ZnGeN2 in R3m
functional: vdW-DF2
average volume per atom: 12.8 Å³/atom
measured: ZnGeN2 (Pna21): volume 11.40 Å³/atom (diffraction)

InSnCu₄ in F4̄3m, cubic
functional: hybrid DFT (HSE06)
theoretical E_gap: 0.00 eV